Calculated properties

AlS, two-dimensional (2D) nanosheet by PBEsol => in-plane ⟨Y2D⟩ 37.28 N/m
SnSi4C3Ge2 (space group R3m, rhombohedral), under an applied pressure of 8 GPa by GFN1-xTB (tight binding) => density of electronic states g(E) within roughly 0.2 eV on either side of the Fermi level 0.136 states/eV per atom
Gd2Rh3Ga9 (space group Cmcm, orthorhombic) by PBE+U => average volume per atom 17.1 Å³ per atom
MoAl2 (space group P4/mmm, tetragonal), (001)-plane biaxial strain: -0.75% by r2SCAN (remark: without LO-TO splitting) => ω_max(Γ) 390 cm^-1
Ni4SiGe3 (space group Pm), +2.4% biaxial strain in the (010) plane by PBE => density of electronic states g(E) within roughly 0.2 eV on either side of the Fermi level 0.351 states/eV per atom, mean biaxial stress (tension positive) 1.879 GPa
Li2NiV3O10 (space group Pm, monoclinic) by PBE+U => largest atomic spin magnetic moment 2.000 μB
HfTiTaN3 (space group P3m1, trigonal) by LDA => ΔHf -1.90 eV atom⁻¹
Ag2SO4 (space group Fddd, orthorhombic), fixed Na2SO4 cell by PBEsol (remark: doubtful) => harmonic average of the effective mass of holes over crystal directions 2.052 m_e
LaKO2 (space group P63/mmc, hexagonal), under an applied pressure of 1.5 GPa by PBE => calculated band gap 1.20 eV
Li2TaNbO6 (space group R3, rhombohedral) by PBEsol => harmonic average of the effective mass of holes over crystal directions 1.758 m_e
CuP2SbSe6 (space group P-31c), -0.8% biaxial strain in the (11-20) plane by PBE+D3(BJ) => average volume per atom 23.1 Å³ per atom
rock-salt LaTe (space group Fm-3m) by LDA => bulk modulus B 67 GPa [measured: bulk modulus 60.6 GPa]